Relaxed structures from a DFT study of Sr on Al's site in AlP (F-43m)

They can include metastable forms and reference structures, such as a clean host or a free molecule. Learned potentials proposed many of the starting structures, and made any amorphous part.

A periodic cell (Al26P27Sr, charge -1), relaxed in r2SCAN:
54
Lattice="-8.2175 0 8.2175 0 8.2175 8.2175 -8.2175 8.2175 0" pbc="T T T"
Al -5.487 2.758 2.732
Al -2.778 0.013 2.774
P -4.11 4.13 4.105
P -6.852 6.867 4.094
P -9.591 9.61 4.1
Al -5.444 0.011 5.442
Al -8.227 2.747 5.487
Al -2.734 2.757 5.48
Al -5.483 5.503 5.476
Al -8.225 8.228 5.47
P -6.843 4.128 6.84
P -9.592 6.856 6.843
P -4.102 6.863 6.846
P -12.33 9.61 6.841
P -6.849 9.595 6.848
P -9.584 12.358 6.848
Al -10.951 2.751 8.208
Al -5.478 2.759 8.221
Al -2.794 5.442 8.231
Al -8.216 5.485 8.217
Al -10.964 8.229 8.21
Al -5.471 8.226 8.223
Al -8.218 10.972 8.215
Sr -8.2 16.228 8.26
P -9.595 4.128 9.59
P -12.338 6.865 9.582
P -6.84 6.853 9.593
P -9.584 9.595 9.585
P -4.108 9.611 9.59
P -12.345 12.303 9.578
P -6.853 12.36 9.579
P -14.908 9.773 9.745
P -9.864 14.812 9.856
Al -8.211 2.763 10.957
Al -10.955 5.504 10.952
Al -8.21 8.226 10.963
Al -13.677 8.261 10.973
Al -10.96 10.962 10.962
Al -13.685 13.689 10.964
Al -8.239 13.656 11.011
P -9.587 6.865 12.333
P -12.319 9.591 12.333
P -6.844 9.609 12.328
P -15.073 12.309 12.306
P -12.326 15.086 12.329
P -9.578 12.299 12.354
Al -8.201 5.448 13.643
Al -10.961 8.257 13.691
Al -13.691 10.963 13.69
Al -10.962 13.689 13.688
P -14.81 14.828 14.804
P -9.719 9.743 14.938
P -12.3 12.3 15.071
Al -13.643 13.66 16.41

A periodic cell (Al26P27Sr, charge +1), relaxed in r2SCAN with forces of up to 0.12 eV/Å left:
54
Lattice="-8.2175 0 8.2175 0 8.2175 8.2175 -8.2175 8.2175 0" pbc="T T T"
Al -5.54 2.945 2.7
Al -2.821 0.446 2.799
Al -8.319 5.432 2.998
P -4.118 4.231 4.1
P -6.886 6.903 4.135
P -9.561 9.764 4.197
Al -5.294 0.169 5.282
Al -2.715 2.951 5.524
Al -10.878 5.362 5.514
Al -5.523 5.513 5.506
Al -8.243 8.266 5.505
P -6.854 4.072 6.835
P -9.584 6.84 6.826
P -12.242 9.654 6.79
P -4.157 6.905 6.869
P -6.886 9.669 6.861
P -9.555 12.581 6.934
Al -13.545 5.501 8.123
Al -8.216 5.449 8.194
Al -10.931 8.237 8.181
Al -5.532 8.268 8.22
Al -13.804 10.805 8.184
Al -8.243 11.056 8.224
Al -3.012 5.442 8.306
Sr -8.326 15.452 8.321
P -15.142 9.477 9.537
P -4.219 9.761 9.539
P -6.949 12.574 9.539
P -9.587 4.108 9.566
P -6.85 6.84 9.562
P -12.308 6.897 9.558
P -9.573 9.623 9.554
P -12.434 12.135 9.558
P -10.327 14.8 10.319
Al -8.177 2.7 10.855
Al -5.53 5.37 10.86
Al -10.928 5.525 10.914
Al -8.2 8.238 10.912
Al -13.733 8.254 10.918
Al -10.987 10.879 10.97
P -12.083 14.864 12.069
P -6.806 9.649 12.228
P -9.575 6.9 12.291
P -12.346 9.524 12.33
P -15.069 12.251 12.261
P -9.571 12.128 12.42
Al -8.137 5.507 13.529
Al -10.936 8.251 13.718
Al -13.684 10.933 13.663
Al -8.2 10.797 13.795
P -14.596 14.924 14.582
P -9.553 9.466 15.13
P -12.28 12.244 15.052
Al -10.872 10.91 16.376

A periodic cell (Al26P27Sr, atomic moments summing to 0.5 μB), relaxed in r2SCAN with forces of up to 0.22 eV/Å left:
54
Lattice="-8.2175 0 8.2175 0 8.2175 8.2175 -8.2175 8.2175 0" pbc="T T T"
Al -5.503 2.844 2.715
Al -2.833 0.148 2.816
Al -8.276 5.426 2.883
P -4.118 4.187 4.098
P -6.881 6.88 4.114
P -9.597 9.667 4.132
Al -5.403 0.148 5.389
Al -2.733 2.847 5.484
Al -10.952 5.47 5.486
Al -5.508 5.512 5.488
Al -8.243 8.254 5.481
P -6.865 4.121 6.842
P -9.597 6.872 6.839
P -6.869 9.632 6.848
P -12.301 9.668 6.839
P -4.137 6.879 6.861
P -9.568 12.46 6.867
Al -5.552 2.703 8.228
Al -13.554 5.43 8.161
Al -8.229 5.486 8.207
Al -10.953 8.255 8.194
Al -5.502 8.254 8.223
Al -8.228 11.013 8.209
Sr -8.211 15.64 8.23
Al -2.897 5.432 8.256
P -6.887 12.458 9.549
P -9.594 4.119 9.571
P -12.32 6.881 9.556
P -6.862 6.871 9.574
P -15.072 9.566 9.579
P -9.587 9.632 9.57
P -4.153 9.663 9.579
P -12.408 12.252 9.594
P -10.059 14.765 10.041
Al -8.206 2.701 10.882
Al -10.945 5.513 10.927
Al -5.505 5.474 10.932
Al -13.717 8.25 10.936
Al -8.211 8.254 10.936
Al -10.984 10.941 10.968
P -15.06 12.252 12.246
P -9.575 6.882 12.3
P -12.334 9.554 12.318
P -6.855 9.663 12.285
P -12.336 15.059 12.319
P -9.609 12.245 12.396
Al -8.178 5.435 13.539
Al -10.953 8.247 13.702
Al -13.686 10.941 13.668
Al -8.247 10.907 13.759
P -14.62 14.771 14.601
P -12.261 12.246 15.045
P -9.591 9.546 15.065
Al -10.897 10.908 16.406

A periodic cell (Al26P27Sr, charge -1), relaxed in r2SCAN with forces of up to 0.11 eV/Å left:
54
Lattice="-8.2175 0 8.2175 0 8.2175 8.2175 -8.2175 8.2175 0" pbc="T T T"
Sr -8.015 8.042 0.245
Al -2.771 5.501 2.736
Al -0.023 2.789 2.786
P -4.149 4.126 4.097
P -6.885 6.866 4.088
P -9.626 9.6 4.09
Al -0.017 5.463 5.449
Al -2.774 2.749 5.47
Al -5.514 5.497 5.475
Al -8.256 8.227 5.467
Al -2.72 8.248 5.531
Al -5.494 10.963 5.484
P -6.868 4.123 6.848
P -9.621 6.855 6.844
P -4.137 6.856 6.848
P -12.368 9.604 6.84
P -6.883 9.595 6.843
P -9.623 12.346 6.84
Al -5.47 2.79 8.235
Al -8.246 5.48 8.218
Al -2.805 5.455 8.229
Al -10.995 8.229 8.208
Al -5.507 8.22 8.216
Al -2.732 10.933 8.211
Al -8.256 10.967 8.209
P -9.618 4.126 9.598
P -12.374 6.87 9.581
P -6.878 6.853 9.589
P -9.622 9.595 9.584
P -4.145 9.599 9.586
P -12.343 12.332 9.586
P -6.891 12.356 9.574
P -9.877 14.83 9.828
P -14.806 9.904 9.884
Al -5.523 10.967 10.942
Al -5.504 5.473 10.967
Al -8.247 8.222 10.96
Al -2.812 8.207 10.979
Al -13.654 8.277 11.029
Al -10.984 10.962 10.975
Al -8.296 13.647 11.011
P -9.617 6.861 12.332
P -6.875 9.598 12.324
P -15.103 12.332 12.344
P -12.352 15.078 12.332
P -12.293 9.585 12.394
P -9.599 12.285 12.38
Al -5.483 8.209 13.66
Al -8.256 10.93 13.734
Al -10.989 13.684 13.696
P -14.855 14.84 14.816
P -9.645 9.65 15.043
P -12.305 12.286 15.086
Al -13.669 13.648 16.39

A periodic cell (Al26P27Sr, charge -1), relaxed in r2SCAN:
54
Lattice="-8.2175 0 8.2175 0 8.2175 8.2175 -8.2175 8.2175 0" pbc="T T T"
Sr -7.971 7.925 0.245
P -4.126 4.134 4.092
P -6.864 6.863 4.089
P -9.606 9.603 4.092
Al -2.753 2.756 5.464
Al -5.491 5.496 5.475
Al -8.235 8.23 5.463
P -6.847 4.122 6.845
P -9.6 6.858 6.836
P -4.115 6.856 6.849
P -12.342 9.604 6.829
P -6.86 9.597 6.839
P -9.601 12.352 6.834
Al -5.459 2.773 8.226
Al -2.792 5.447 8.229
Al -8.224 5.483 8.211
Al -10.973 8.23 8.2
Al -5.483 8.224 8.215
Al -8.234 10.972 8.201
P -9.591 4.123 9.588
P -12.346 6.863 9.571
P -6.853 6.854 9.583
P -9.596 9.597 9.575
P -4.119 9.6 9.584
P -12.33 12.312 9.579
P -6.866 12.356 9.569
P -14.811 9.855 9.841
P -9.875 14.802 9.856
Al -10.96 5.497 10.944
Al -5.493 10.97 10.942
Al -8.209 2.773 10.975
Al -8.221 8.224 10.953
Al -2.788 8.212 10.982
Al -13.632 8.27 11.02
Al -10.962 10.955 10.969
Al -8.274 13.629 11.027
Al -13.697 13.685 10.957
P -9.586 6.856 12.321
P -6.851 9.599 12.317
P -15.074 12.312 12.323
P -12.328 15.075 12.324
P -12.268 9.574 12.385
P -9.576 12.264 12.387
Al -8.206 5.447 13.643
Al -5.452 8.213 13.646
Al -10.907 8.236 13.746
Al -8.229 10.914 13.744
Al -13.685 10.954 13.691
Al -10.964 13.68 13.689
P -14.795 14.801 14.775
P -9.588 9.603 15.065
P -12.266 12.263 15.076
Al -10.909 10.914 16.424
Al -13.626 13.629 16.378

A periodic cell (Al26P27Sr, charge -1), relaxed in r2SCAN with forces of up to 0.25 eV/Å left:
54
Lattice="-8.2175 0 8.2175 0 8.2175 8.2175 -8.2175 8.2175 0" pbc="T T T"
P -4.11 4.14 4.084
P -6.864 6.863 4.079
P -9.593 9.619 4.083
Al -2.742 2.766 5.462
Al -5.49 5.496 5.461
Al -8.229 8.236 5.452
P -6.851 4.122 6.824
P -9.59 6.863 6.823
P -4.112 6.858 6.835
P -12.333 9.615 6.822
P -6.853 9.607 6.827
P -9.586 12.37 6.827
Al -5.506 2.731 8.207
Al -2.835 5.409 8.218
Al -8.218 5.486 8.196
Al -10.964 8.235 8.187
Al -5.477 8.234 8.203
Al -8.223 10.98 8.195
Sr -8.284 16.05 8.4
P -9.593 4.131 9.569
P -12.337 6.869 9.556
P -6.844 6.862 9.566
P -9.585 9.602 9.562
P -4.113 9.615 9.572
P -12.382 12.269 9.562
P -6.858 12.368 9.562
P -14.954 9.725 9.697
P -10.018 14.661 9.992
Al -8.201 2.763 10.934
Al -10.955 5.51 10.927
Al -5.469 5.481 10.942
Al -8.211 8.231 10.94
Al -10.966 10.956 10.946
Al -5.488 10.983 10.936
Al -2.806 8.239 11
Al -13.682 8.261 10.952
Al -8.252 13.616 11.037
P -9.583 6.866 12.308
P -12.318 9.581 12.321
P -6.85 9.613 12.308
P -15.066 12.314 12.286
P -12.355 15.096 12.338
P -9.585 12.257 12.377
Al -8.187 5.458 13.622
Al -5.468 8.236 13.661
Al -10.953 8.253 13.686
Al -8.236 10.924 13.722
Al -13.688 10.965 13.667
Al -10.964 13.695 13.67
P -14.841 14.862 14.815
P -9.669 9.661 14.994
P -12.297 12.301 15.049
Al -10.943 10.959 16.398
Al -13.643 13.666 16.376

A periodic cell (Al63P64Sr, charge -1), relaxed in r2SCAN:
128
Lattice="-10.9567 0 10.9567 0 10.9567 10.9567 -10.9567 10.9567 0" pbc="T T T"
Al -5.467 5.465 0.007
Al -5.476 2.738 2.738
P -4.11 4.115 4.109
P -6.852 6.855 4.105
P -9.593 9.59 4.095
P -12.331 12.33 4.1
Al -5.479 0.003 5.48
Al -8.219 2.737 5.481
Al -2.739 2.738 5.475
Al -10.95 5.464 5.491
Al -5.48 5.486 5.477
Al -0.007 5.468 5.47
Al -8.226 8.226 5.471
Al -5.475 10.949 5.482
Al -10.961 10.957 5.465
Al -8.217 13.691 5.48
P -6.848 4.115 6.846
P -9.582 6.853 6.848
P -4.108 6.854 6.848
P -12.324 9.591 6.847
P -6.852 9.583 6.849
P -15.064 12.333 6.849
P -9.594 12.322 6.847
P -12.335 15.065 6.851
Al -5.481 2.738 8.217
Al -13.694 5.474 8.22
Al -8.221 5.48 8.221
Al -2.735 5.488 8.222
Al -10.958 8.216 8.217
Al -5.474 8.224 8.223
Al -13.698 10.956 8.215
Al -8.217 10.958 8.217
Al -10.958 13.697 8.216
Al -5.477 13.69 8.22
Al -8.216 16.424 8.217
P -9.585 4.107 9.585
P -12.323 6.847 9.59
P -6.848 6.852 9.582
P -15.066 9.591 9.589
P -9.587 9.588 9.587
P -4.099 9.587 9.591
P -17.812 12.33 9.582
P -12.327 12.327 9.586
P -6.848 12.322 9.594
P -15.062 15.065 9.579
P -9.594 15.065 9.593
P -12.326 17.822 9.588
Al -10.956 5.468 10.958
Al -5.487 5.466 10.95
Al -13.697 8.216 10.955
Al -8.216 8.216 10.958
Al -16.448 10.957 10.952
Al -10.957 10.957 10.957
Al -5.466 10.956 10.961
Al -19.143 13.73 10.974
Al -13.697 13.697 10.956
Al -8.216 13.697 10.958
Al -10.958 16.45 10.956
Al -13.755 19.118 10.985
Sr -10.943 21.783 10.984
P -12.329 4.107 12.329
P -9.589 6.848 12.325
P -15.065 6.853 12.331
P -17.818 9.589 12.32
P -12.326 9.588 12.326
P -6.846 9.589 12.325
P -15.066 12.322 12.32
P -9.586 12.327 12.327
P -4.103 12.329 12.331
P -17.78 15.087 12.329
P -12.32 15.065 12.319
P -6.852 15.066 12.334
P -15.11 17.754 12.332
P -9.591 17.823 12.323
P -20.346 12.534 12.524
P -12.596 20.283 12.592
Al -13.693 5.48 13.692
Al -16.442 8.226 13.688
Al -10.955 8.216 13.698
Al -19.138 10.987 13.732
Al -13.697 10.958 13.697
Al -8.215 10.955 13.698
Al -21.895 13.731 13.727
Al -16.433 13.691 13.696
Al -10.956 13.697 13.698
Al -19.174 16.432 13.696
Al -13.696 16.424 13.698
Al -8.225 16.445 13.689
Al -16.439 19.167 13.699
Al -13.75 21.895 13.749
Al -10.989 19.117 13.755
P -12.332 6.853 15.065
P -15.064 9.583 15.062
P -9.588 9.59 15.067
P -17.771 12.327 15.099
P -12.32 12.322 15.066
P -6.85 12.332 15.064
P -20.541 15.088 15.091
P -15.063 15.057 15.067
P -9.579 15.066 15.062
P -17.803 17.796 15.068
P -12.331 17.753 15.113
P -15.103 20.537 15.105
Al -13.69 8.225 16.44
Al -10.952 10.956 16.447
Al -13.694 13.69 16.437
Al -16.434 16.424 16.437
Al -19.172 19.167 16.432
Al -13.697 19.167 16.441
P -12.323 9.587 17.815
P -15.091 12.325 17.78
P -9.583 12.329 17.811
P -17.804 15.057 17.807
P -12.327 15.082 17.786
P -20.539 17.756 17.761
P -15.065 17.796 17.805
P -17.768 20.537 17.77
Al -13.724 10.982 19.147
Al -21.885 19.12 19.117
Al -19.124 21.895 19.123
Al -10.975 13.722 19.15
Al -16.429 19.167 19.173
P -20.285 20.291 20.282
P -12.505 12.51 20.366
P -15.086 15.083 20.543
P -17.758 17.754 20.538
Al -13.721 13.723 21.895
Al -19.117 19.119 21.881

A periodic cell (Al63P64Sr, charge +1), relaxed in r2SCAN with forces of up to 0.18 eV/Å left:
128
Lattice="-10.9567 0 10.9567 0 10.9567 10.9567 -10.9567 10.9567 0" pbc="T T T"
Al -5.518 2.855 2.724
Al -8.263 5.561 2.738
Al -2.81 0.433 2.812
Al -11.035 8.108 3.002
P -4.106 4.158 4.11
P -6.855 6.88 4.111
P -9.609 9.608 4.123
P -12.265 12.46 4.189
Al -5.432 0.095 5.435
Al -8.185 2.725 5.46
Al -2.72 2.854 5.521
Al -5.48 5.511 5.485
Al -13.61 8.088 5.546
Al -8.227 8.219 5.496
Al -5.48 10.937 5.484
Al -10.952 10.968 5.512
Al -8.215 13.692 5.479
P -6.826 4.099 6.829
P -12.31 9.562 6.847
P -14.993 12.323 6.814
P -9.577 6.817 6.85
P -4.105 6.88 6.859
P -6.859 9.589 6.864
P -9.594 12.349 6.87
P -12.31 15.145 6.907
Al -8.087 0.017 8.091
Al -8.213 5.441 8.217
Al -16.403 8.202 8.216
Al -10.937 8.187 8.225
Al -5.491 8.218 8.231
Al -13.672 10.929 8.223
Al -8.223 10.965 8.228
Al -16.412 13.682 8.189
Al -10.958 13.721 8.241
Al -5.474 13.692 8.22
Al -2.734 5.559 8.266
P -9.579 4.075 9.582
P -12.317 6.831 9.582
P -6.846 6.816 9.58
P -15.052 9.577 9.583
P -9.577 9.573 9.584
P -4.12 9.607 9.613
P -17.77 12.323 9.557
P -12.314 12.313 9.582
P -6.866 12.35 9.598
P -15.032 15.039 9.553
P -9.605 15.111 9.609
P -12.328 17.938 9.683
Al -13.662 2.783 10.89
Al -16.415 5.486 10.949
Al -10.94 5.458 10.944
Al -19.117 8.229 10.903
Al -8.219 8.185 10.943
Al -16.429 10.948 10.946
Al -16.505 16.297 10.903
Al -2.997 8.108 11.04
Al -13.679 8.206 10.951
Al -10.949 10.937 10.953
Al -5.508 10.968 10.956
Al -19.206 13.626 10.956
Al -13.693 13.665 10.953
Al -8.236 13.722 10.963
Al -10.985 16.468 10.987
Sr -11.221 21.232 11.23
P -12.32 4.119 12.324
P -9.578 6.83 12.321
P -15.062 6.859 12.322
P -17.808 9.6 12.326
P -12.318 9.578 12.323
P -6.842 9.562 12.315
P -15.062 12.308 12.324
P -9.577 12.313 12.317
P -4.187 12.461 12.269
P -17.835 14.991 12.317
P -12.317 15.036 12.32
P -6.903 15.147 12.315
P -15.175 17.588 12.332
P -9.68 17.937 12.331
P -20.534 12.336 12.366
P -13.137 20.2 13.142
Al -5.541 8.087 13.614
Al -10.886 2.783 13.666
Al -13.679 5.503 13.682
Al -16.432 8.233 13.687
Al -10.947 8.205 13.684
Al -13.69 10.943 13.695
Al -8.219 10.928 13.676
Al -19.175 10.998 13.691
Al -16.453 13.649 13.697
Al -10.948 13.665 13.696
Al -13.716 16.315 13.722
Al -19.17 16.401 13.675
P -14.757 20.282 14.761
P -6.81 12.323 14.997
P -9.549 15.039 15.035
P -12.319 6.859 15.066
P -15.062 9.584 15.066
P -9.579 9.577 15.056
P -17.804 12.301 15.096
P -12.319 12.309 15.066
P -15.088 14.996 15.093
P -20.53 15.081 15.081
P -17.809 17.762 15.069
P -12.327 17.589 15.181
Al -10.945 5.486 16.42
Al -13.682 8.233 16.437
Al -8.212 8.201 16.406
Al -10.942 10.947 16.433
Al -16.436 16.396 16.441
Al -13.692 13.649 16.458
Al -10.898 16.297 16.51
P -17.66 20.511 17.663
P -12.322 9.6 17.813
P -15.091 12.301 17.808
P -9.554 12.322 17.773
P -12.311 14.991 17.84
P -17.812 15.053 17.816
P -20.531 17.781 17.776
P -15.065 17.763 17.814
Al -10.898 8.229 19.122
Al -13.687 10.998 19.18
Al -10.952 13.624 19.211
Al -19.169 16.438 19.174
Al -13.67 16.401 19.174
P -20.282 20.443 20.286
P -12.362 12.334 20.54
P -15.076 15.081 20.533
P -17.772 17.781 20.536

A periodic cell (Al63P64Sr, atomic moments summing to 0.5 μB), relaxed in r2SCAN:
128
Lattice="-10.9567 0 10.9567 0 10.9567 10.9567 -10.9567 10.9567 0" pbc="T T T"
Al -5.438 5.436 0.009
Al -5.492 2.761 2.743
Al -8.224 5.513 2.733
Al -2.839 0.068 2.839
Al -10.986 8.14 2.864
P -4.112 4.123 4.111
P -6.85 6.865 4.107
P -9.595 9.591 4.109
P -12.331 12.346 4.131
Al -0.008 5.438 5.44
Al -5.478 0.023 5.479
Al -8.213 2.761 5.465
Al -2.743 2.761 5.491
Al -10.948 5.435 5.519
Al -5.479 5.493 5.478
Al -13.701 8.2 5.502
Al -8.228 8.219 5.484
Al -5.478 10.941 5.479
Al -10.969 10.952 5.484
Al -8.221 13.673 5.474
P -6.845 4.123 6.845
P -4.108 6.866 6.849
P -9.587 6.843 6.857
P -12.33 9.583 6.854
P -6.854 9.581 6.853
P -15.062 12.338 6.851
P -9.597 12.319 6.855
P -12.331 15.081 6.865
Al -8.118 0.067 8.119
Al -5.464 2.762 8.213
Al -8.228 5.468 8.228
Al -2.733 5.514 8.224
Al -16.411 8.2 8.213
Al -10.962 8.207 8.224
Al -5.485 8.218 8.227
Al -13.696 10.959 8.218
Al -8.224 10.95 8.223
Al -10.957 13.699 8.22
Al -5.473 13.672 8.222
Al -8.208 16.399 8.208
P -9.588 4.091 9.589
P -12.325 6.833 9.588
P -6.857 6.842 9.587
P -15.059 9.583 9.583
P -9.592 9.58 9.592
P -4.111 9.591 9.594
P -17.781 12.347 9.582
P -12.326 12.33 9.587
P -6.855 12.319 9.596
P -15.048 15.081 9.583
P -9.598 15.075 9.598
P -12.312 17.868 9.601
Al -5.517 5.438 10.949
Al -19.05 8.141 10.928
Al -16.43 10.953 10.945
Al -10.956 5.457 10.957
Al -2.863 8.142 10.984
Al -13.69 8.207 10.952
Al -8.224 8.207 10.961
Al -10.957 10.956 10.956
Al -5.484 10.952 10.969
Al -19.189 13.675 10.975
Al -13.693 13.699 10.956
Al -8.221 13.698 10.957
Al -10.957 16.462 10.956
Sr -10.949 21.313 10.967
P -12.325 4.091 12.325
P -15.057 6.843 12.327
P -9.588 6.832 12.325
P -17.804 9.591 12.319
P -12.321 9.581 12.321
P -6.855 9.582 12.33
P -15.058 12.319 12.317
P -9.588 12.329 12.326
P -4.132 12.345 12.331
P -17.811 15.041 12.323
P -12.315 15.076 12.315
P -6.865 15.08 12.33
P -15.135 17.722 12.349
P -9.602 17.867 12.312
P -20.487 12.371 12.383
P -12.742 20.217 12.742
Al -13.686 5.468 13.686
Al -16.429 8.219 13.686
Al -10.952 8.207 13.689
Al -5.501 8.201 13.701
Al -19.171 10.99 13.699
Al -13.69 10.95 13.69
Al -8.218 10.958 13.696
Al -21.894 13.675 13.681
Al -16.44 13.672 13.693
Al -10.956 13.699 13.693
Al -19.18 16.409 13.691
Al -13.705 16.399 13.706
P -9.584 15.08 15.049
P -12.326 6.843 15.056
P -15.06 9.581 15.06
P -9.583 9.582 15.059
P -17.79 12.307 15.08
P -12.317 12.319 15.059
P -6.851 12.337 15.062
P -20.547 15.041 15.059
P -15.069 15.032 15.07
P -12.348 17.721 15.137
P -17.807 17.776 15.063
P -15.113 20.52 15.114
Al -13.685 8.218 16.429
Al -8.212 8.201 16.412
Al -10.945 10.952 16.43
Al -13.692 13.672 16.441
Al -16.435 16.407 16.435
P -20.522 17.723 17.735
P -12.32 9.591 17.803
P -15.079 12.306 17.792
P -9.582 12.346 17.781
P -17.801 15.032 17.802
P -12.322 15.038 17.814
P -15.062 17.774 17.808
P -17.757 20.521 17.758
Al -10.928 8.143 19.051
Al -13.697 10.989 19.173
Al -10.975 13.671 19.193
Al -13.689 16.408 19.181
P -20.131 20.22 20.131
P -12.378 12.363 20.493
P -15.057 15.038 20.548
P -17.734 17.721 20.522
Al -13.678 13.672 21.895

A periodic cell (Al26P27Sr, charge +1), relaxed in r2SCAN with forces of up to 0.25 eV/Å left:
54
Lattice="-8.2175 0 8.2175 0 8.2175 8.2175 -8.2175 8.2175 0" pbc="T T T"
Al -5.25 2.708 2.694
Al -7.736 5.414 2.814
Al -10.992 8.143 2.989
P -3.974 4.141 4.085
P -9.511 9.578 4.119
P -6.662 6.912 4.185
Al -8.072 2.952 5.271
Al -5.254 5.533 5.509
Al -11.078 5.597 5.5
Al -8.153 8.223 5.501
Al -10.897 10.953 5.481
P -6.786 4.235 6.757
P -9.591 6.884 6.808
P -12.342 9.626 6.808
P -3.857 6.909 6.917
P -6.765 9.584 6.862
P -9.52 12.323 6.862
Al -5.613 2.677 8.141
Al -10.914 2.902 8.092
Al -13.712 5.583 8.142
Al -8.19 5.539 8.165
Al -5.362 8.225 8.216
Al -10.972 8.256 8.176
Al -8.157 10.944 8.217
Sr -0.882 8.065 8.345
Al -11.003 13.456 8.284
P -9.544 4.17 9.533
P -12.322 6.895 9.547
P -6.818 6.907 9.534
P -3.848 9.515 9.537
P -15.153 9.603 9.536
P -12.523 12.259 9.534
P -6.662 12.254 9.536
P -9.59 9.625 9.551
P -9.852 14.295 10.355
Al -13.723 8.304 10.839
Al -11.08 10.927 10.83
Al -8.192 2.762 10.908
Al -10.902 5.547 10.893
Al -5.561 5.483 10.943
Al -8.191 8.271 10.903
P -9.87 12.668 11.975
P -6.788 9.681 12.209
P -9.548 6.911 12.277
P -12.396 9.624 12.25
P -15.109 12.339 12.315
P -12.523 15.113 12.389
Al -10.922 8.349 13.536
Al -8.195 5.524 13.676
Al -13.709 10.994 13.659
Al -5.614 8.287 13.755
P -9.72 10.063 14.595
P -12.392 12.398 15.035
P -15.139 15.103 15.059

A periodic cell (Al63P64Sr, charge +1), relaxed in r2SCAN:
128
Lattice="-10.9567 0 10.9567 0 10.9567 10.9567 -10.9567 10.9567 0" pbc="T T T"
Al -5.399 2.7 2.74
Al -8.1 5.448 2.72
Al -10.552 8.129 2.838
Al -13.805 10.888 2.985
P -4.075 4.107 4.108
P -6.799 6.854 4.11
P -12.306 12.31 4.116
P -9.46 9.645 4.183
Al -5.605 0.062 5.548
Al -8.223 2.769 5.462
Al -10.821 5.478 5.489
Al -5.44 5.48 5.483
Al -0.017 5.476 5.482
Al -8.099 8.242 5.516
Al -13.828 8.312 5.539
Al -10.945 10.965 5.505
Al -13.69 13.691 5.493
P -6.851 4.135 6.828
P -9.575 6.922 6.822
P -12.347 9.602 6.842
P -15.089 12.341 6.848
P -4.075 6.856 6.857
P -6.765 9.608 6.9
P -9.566 12.324 6.863
P -12.322 15.057 6.865
Al -10.953 2.843 8.119
Al -5.505 2.747 8.214
Al -13.701 5.512 8.219
Al -8.221 5.497 8.197
Al -10.979 8.243 8.224
Al -13.72 10.977 8.221
Al -8.187 10.962 8.233
Al -10.942 13.694 8.227
Al -13.69 16.429 8.229
Al -5.4 8.223 8.262
P -9.591 4.142 9.556
P -12.327 6.863 9.584
P -6.87 6.883 9.556
P -15.077 9.6 9.58
P -9.594 9.605 9.576
P -17.83 12.341 9.577
P -12.335 12.338 9.581
P -6.802 12.318 9.602
P -15.089 15.073 9.578
P -9.566 15.059 9.598
P -12.305 17.809 9.611
P -3.992 9.59 9.674
Al -13.676 2.782 10.907
Al -5.608 5.408 10.9
Al -16.411 5.492 10.946
Al -10.961 5.482 10.949
Al -19.11 8.242 10.887
Al -13.702 8.234 10.949
Al -16.45 10.976 10.941
Al -13.72 13.697 10.94
Al -8.271 2.718 10.952
Al -8.245 8.222 10.951
Al -5.447 10.938 10.984
Al -10.968 10.968 10.951
Al -8.187 13.686 10.958
Al -10.944 16.418 10.955
Al -13.814 18.932 11.03
Sr -11.512 21.582 11.239
P -12.313 4.108 12.328
P -15.05 6.855 12.322
P -9.601 6.853 12.324
P -17.791 9.598 12.322
P -12.331 9.601 12.319
P -6.879 9.601 12.317
P -3.989 12.245 12.333
P -15.077 12.34 12.319
P -9.595 12.344 12.315
P -17.867 15.043 12.317
P -6.765 15.019 12.313
P -12.347 15.078 12.314
P -15.282 17.7 12.323
P -9.46 17.743 12.274
P -20.511 12.362 12.375
P -12.69 19.745 13.132
Al -13.83 16.376 13.605
Al -13.675 5.485 13.687
Al -8.259 5.46 13.697
Al -16.408 8.237 13.681
Al -10.965 8.227 13.692
Al -5.596 8.2 13.716
Al -19.121 11.03 13.672
Al -13.702 10.97 13.683
Al -8.245 10.968 13.695
Al -21.871 13.701 13.691
Al -16.461 13.703 13.676
Al -10.982 13.696 13.675
P -12.624 18.134 14.737
P -6.872 12.365 15.036
P -9.58 15.102 14.996
P -12.324 6.856 15.065
P -15.051 9.598 15.064
P -9.601 9.597 15.066
P -17.779 12.344 15.085
P -12.329 12.336 15.056
P -20.566 15.07 15.095
P -15.097 15.065 15.07
P -17.868 17.784 15.089
P -15.279 20.552 15.17
Al -13.675 8.235 16.435
Al -16.414 10.974 16.423
Al -10.959 10.971 16.436
Al -19.173 13.701 16.434
Al -13.704 13.7 16.405
Al -16.469 16.435 16.439
Al -8.258 8.219 16.454
P -12.356 15.194 17.68
P -12.313 9.596 17.813
P -15.075 12.344 17.779
P -9.589 12.365 17.777
P -17.812 15.061 17.815
P -20.565 17.776 17.8
P -15.095 17.803 17.809
P -17.86 20.555 17.825
Al -13.678 11.018 19.136
Al -8.261 10.967 19.189
Al -16.421 13.706 19.171
Al -19.172 16.441 19.174
Al -21.869 19.18 19.165
Al -16.457 19.197 19.17
P -12.411 12.542 20.338
P -15.071 15.095 20.533
P -17.772 17.786 20.53
P -20.488 20.488 20.495
